Computed values

## Cu4Nb3WO12 (R-3)
r2SCAN results
bulk modulus K: 231 GPa

## tetragonal BaY$_{2}$S$_{4}$ (No. 115)
r2SCAN+rVV10 results
bulk modulus K: 77 GPa

## orthorhombic LiCa$_{2}$Mn$_{2}$P$_{3}$ (No. 63)
r2SCAN results
bulk modulus K: 55 GPa

## tetragonal ScV$_{2}$Pd$_{4}$Sb$_{4}$ (No. 121)
r2SCAN results
bulk modulus K: 100 GPa

## tetragonal Cr$_{4}$Pd (No. 87)
r2SCAN+rVV10 results
bulk modulus K: 116 GPa

## K3MnGa2O6(OH)4 (P1)
r2SCAN results
bulk modulus K: 24 GPa

## Ti$_{2}$AlC MAX phase
r2SCAN results
bulk modulus K: 147 GPa
lab value: bulk modulus = 144 GPa (MAX phase)

## tetragonal Bi$_{2}$O$_{3}$ (bismuth oxide) (No. 77)
r2SCAN results
bulk modulus K: 19 GPa
lab value: Bi2O3 (alpha, monoclinic, P21/c): bulk modulus = 85.4 GPa (powder, 300 K, high-pressure synchrotron XRD)

## tetragonal Ti$_{4}$MnInGa$_{2}$ (No. 123)
r2SCAN results
bulk modulus K: 102 GPa

## monoclinic Nd$_{2}$ZrVO$_{6}$ (No. 14)
r2SCAN results
bulk modulus K: 166 GPa

## orthorhombic Co$_{13}$Ga$_{3}$ (No. 38)
r2SCAN results
bulk modulus K: 185 GPa

## tetragonal Li$_{2}$CrVO$_{4}$ (No. 91)
r2SCAN+U results
bulk modulus K: 138 GPa

## tetragonal Mg$_{2}$HgZnTe$_{4}$ (No. 82)
r2SCAN+rVV10 results
bulk modulus K: 43 GPa

## hexagonal Sc$_{3}$Nb$_{2}$Ge$_{3}$ (No. 193)
r2SCAN results
bulk modulus K: 123 GPa

## trigonal KAu$_{3}$Te$_{2}$ (No. 164)
r2SCAN+rVV10 results
bulk modulus K: 20 GPa

## cubic Fe$_{6}$Al$_{2}$C (No. 225)
r2SCAN results
bulk modulus K: 159 GPa

## Ni4Co3V9B18N18Cl32 (P3m1)
r2SCAN+rVV10 results
bulk modulus K: 54 GPa

## triclinic Li$_{3}$Mn(CO$_{3}$)$_{2}$(O$_{2}$) (No. 2)
r2SCAN+U results
bulk modulus K: 50 GPa

## double perovskite Ca$_{2}$ScOsO$_{6}$
r2SCAN results
bulk modulus K: 172 GPa

## orthorhombic Y$_{12}$MnCo$_{4}$Pb (No. 71)
r2SCAN results
bulk modulus K: 55 GPa

## hexagonal MoBC (No. 186)
r2SCAN results
bulk modulus K: 342 GPa

## tetragonal Sr$_{6}$Pb$_{2}$NF (No. 123)
r2SCAN+rVV10 results
bulk modulus K: 40 GPa

## CoH (P63/mmc)
r2SCAN results
bulk modulus K: 221 GPa

## B6As (R-3m)
r2SCAN results
bulk modulus K: 191 GPa
lab value: bulk modulus = 150 GPa (powder, 300 K, synchrotron X-ray diffraction in a diamond anvil cell)

## monoclinic Mn$_{3}$Sc$_{2}$In$_{6}$Al$_{13}$O$_{36}$ (No. 8)
r2SCAN results
bulk modulus K: 204 GPa

## Sr4Y4Mn2Fe3Zr3O24 (P21/c)
r2SCAN results
bulk modulus K: 174 GPa

## monoclinic Hg$_{2}$Mn$_{3}$O$_{8}$ (No. 12)
r2SCAN+U results
bulk modulus K: 145 GPa

## rhombohedral Li$_{2}$WTcO$_{6}$ (No. 146)
r2SCAN+U results
bulk modulus K: 83 GPa

## Ti2B (I4/mcm)
r2SCAN results
bulk modulus K: 166 GPa

## Ba2ZrMoO6 (I4/mmm)
r2SCAN+U results
bulk modulus K: 169 GPa

## trigonal Ni$_{7}$Fe$_{10}$O$_{24}$ (No. 156)
r2SCAN results
bulk modulus K: 175 GPa

## monoclinic Mo$_{5}$O$_{14}$ (No. 10)
r2SCAN+U results
bulk modulus K: 45 GPa